DFT results

Within HSE06, Ti6W3Co2Ni [Cmmm] (remark: doubtful: the cells may be in different spin or electronic states, so their differences needn't come from the stated change) is found to have a density of electronic states g(E) within roughly 0.4 eV on either side of the Fermi level of 0.624 states/eV per atom, a Hill-averaged shear modulus G_H of 53.88 GPa and a modulus of elasticity (Hill average) of 147.8 GPa.
Experimentally, MnAlGe (P4/nmm) has a net moment of 0.567 μB/atom (extrapolated to 0 K, by magnetisation measurements, on a single crystal). C38-type MnAlGe was studied in HSE06, where its magnetic moment equals 1.19 μ_B/atom.
tetragonal Co5Cu2Al7 [No. 123] was studied in HSEsol, where its elastic stiffness c33 equals 257.9 GPa, its elastic stiffness c44 equals 148.8 GPa and its ν_H equals 0.226.
Within optB88-vdW, substitutional aluminum on the zinc site (Al_Zn) in tetragonal LaPt2ZnSi [No. 129] (25% Al-doped) is found to have a density of electronic states g(E) within roughly 0.4 eV on either side of the Fermi level of 0.670 states/eV per atom.
Substitutional cadmium on the antimony site (Cd_Sb) in triclinic Sr2SbSnP [No. 2] (site fraction 1/6) was studied in r2SCAN, where its total spin magnetic moment of the cell equals 1 Bohr magnetons.
Cu2CdGeSe2Te2 [C2] was studied in HSE06, where its calculated HOMO-LUMO gap equals 0.766 eV.
a tetragonal Ta3TiC4(100) slab [No. 139] (8.8 Å thick layer) was studied in PET-OMAD-S (machine-learned potential), where its surface energy σ equals 1.71 J/m².
orthorhombic Ti9Ta2Pd16 [No. 42] (dopants on mutually distant sites) was studied in optB88-vdW, where its density of electronic states g(E) within roughly 0.4 eV on either side of the Fermi level equals 0.832 states/eV per atom.
Within PBEsol, substitutional copper on the platinum site (Cu_Pt) (site 1 of 2) in tetragonal Ti2CrCoPt2Al2 [No. 115] (site fraction 1/8) is found to have a density of electronic states g(E) within roughly 0.4 eV on either side of the Fermi level of 0.668 states/eV per atom, a spin polarization near E_F of 12.93 %, a total spin magnetic moment of the cell of 2.794 Bohr magnetons and a highest spin magnetic moment among all atomic sites of 1.126 Bohr magnetons.
Within PBEsol, HfZrNb2Si2 [I4mm] is found to have a bulk modulus B_0 of 164 GPa.
rhombohedral Sr3In4O9 [No. 155] was studied in r2SCAN, where its formation energy per atom equals -2.27 eV/atom.
Within PBEsol, an orthorhombic TiTaPtAl3(110) slab [No. 38] (8.2 Å thick layer) is found to have a workfunction of 4.24 eV.